Formula  Space group  Case  Method  Result
pyrite-type MgSe2  #205  -  the study of doping limits (r2SCAN, against HSE06's band edges)  n-type doping limit below the conduction-band bottom 0.84 eV; p-type doping limit above the valence-band top -0.09 eV
monoclinic rubidium silver hafnium telluride (RbAgHfTe3)  #11  neutral V_{Ag} defect, Ag-rich  r2SCAN+rVV10  formation energy 0.60 eV
Y4IrCu3  Im-3m  -  r2SCAN  shear modulus 39 GPa; Young's modulus 103 GPa
monoclinic CsTeSe3 (100) surface  #14  -  r2SCAN+rVV10  surface energy 0.36 J/m2
Sc4TiN5  I4/mmm  temperature: 1600  PET-MAD  difference between the largest and the smallest expansion along the cell's axes, from 300 K to 1600 K, in dynamics under a universal potential 0.5 10⁻⁶/K
orthorhombic Ti3SiO (010) surface  #63  -  r2SCAN  surface energy 2.03 J/m2
Mg3Hg2Se5  I-4m2  -  G0W0@r2SCAN (with r2SCAN's spin-orbit coupling added)  calculated least direct gap by G0W0 with spin-orbit coupling 1.64 eV; calculated excess of the least direct gap over the band gap by G0W0 with spin-orbit coupling 0.00 eV
tetragonal Os2Al3 intermetallic  #139  -  r2SCAN  magnetic moment 0.00 μB/atom
orthorhombic Ca3GeBr2  #71  -  HSE06  calculated band gap 0.83 eV
inverse spinel Zn2SnO4  #74  -  HSE06  calculated band gap 2.81 eV
tetragonal hafnium iron germanide (Hf4Fe4Ge7)  #139  -  r2SCAN  energy of the cheapest swap of two unlike atoms 2.63 eV
orthorhombic uranium cobalt germanide (U3Co2Ge7)  #65  -  r2SCAN  density 10.21 g/cm³; energy above competing phases -21 meV/atom; cohesive energy 4.81 eV/atom; states at Fermi level 0.40 per eV per atom
thortveitite-type Ca2As2O7  C2/m  -  r2SCAN  formation energy -2.26 eV/atom
tetragonal strontium aluminum silicide (SrAl3Si)  #107  (001) surface  r2SCAN  surface energy 0.77 J/m2
Sr3Ga3Ge2SbO14  P321  -  PBEsol ΔSCF, scaled to measurement  estimated energy of Ce³⁺'s lowest 4f-5d absorption 3.45 eV
rhombohedral CrGeO2 (11-1) surface  #166  -  r2SCAN  work function 4.09 eV
triclinic Hg7Cd8OsTe8S8  #1  -  r2SCAN+rVV10  magnetic moment 0.00 μB/atom
monoclinic TaNi2Se2S  #11  -  r2SCAN+rVV10  exfoliation energy 22.93 meV/Å²
CaAlF5  P21/c  -  r2SCAN  shear modulus 36 GPa; Young's modulus 93 GPa
orthorhombic PtCuZn2 intermetallic  #59  (001) surface  the study of adsorption in HSE06 (starting from r2SCAN's structures)  adsorption energy of CO by HSE06 -0.753 eV
orthorhombic rubidium lithium vanadium oxide (Rb2LiVO4)  #36  -  derived from the study of a defect (r2SCAN, against HSE06's band edges), and from the study of self-trapping (r2SCAN, with the carrier's self-interaction removed)  cost of replacing a hole by a proton -1.05 eV
rhombohedral Y2CTe (10-14) surface  #166  -  r2SCAN  work function 3.64 eV
orthorhombic scandium indium sulfide (ScInS3)  #36  gap: HSE06, wavelength: 589, thickness: 500  an independent-particle absorption spectrum (r2SCAN, shifted to HSE06's gap)  calculated height of the onset of absorption above the band gap 0.26 eV; refractive index at 589 nm 2.59; birefringence at 589 nm 0.260
AlB2-type CaSi2  P6/mmm  -  r2SCAN  magnetic moment 0.00 μB/atom